How well do first-principles methods describe bcc Na?

### Density
| source | value | notes |
|---|---|---|
| PBE | 1.031 g/cm³ | calculated |
| r2SCAN | 1.01 g/cm³ | calculated |
| PBEsol | 1.051 g/cm³ | calculated |
| lab | 0.97 g/cm³ | bcc |
| lab | 971 kg/m³, or 0.971 g/cm³ | 293 K |

### Volume
| source | value | notes |
|---|---|---|
| OFR2 | 35.62 Å³/atom | calculated |
| revPBE+D3 | 33.76 Å³/atom | calculated |
| LAK | 37.03 Å³/atom | calculated |
| WC | 36.43 Å³/atom | calculated |
| r2SCANh | 37.67 Å³/atom | calculated |
| HSEsol | 37.06 Å³/atom | calculated |
| B3LYP | 37.02 Å³/atom | calculated |
| PET-MAD-S 1.6 (machine-learned potential) | 37.63 Å³/atom | calculated |
| revTPSS | 35.96 Å³/atom | calculated |
| PBE+D3 | 33.98 Å³/atom | calculated |
| r2SCAN | 37.7 Å³/atom | calculated |
| PET-OMat-S (machine-learned potential) | 36.93 Å³/atom | calculated |
| PBEsol | 36.31 Å³/atom | calculated |
| HSE06 | 37.67 Å³/atom | calculated |
| lab | 37.71 Å³/atom | 5 K, diffraction |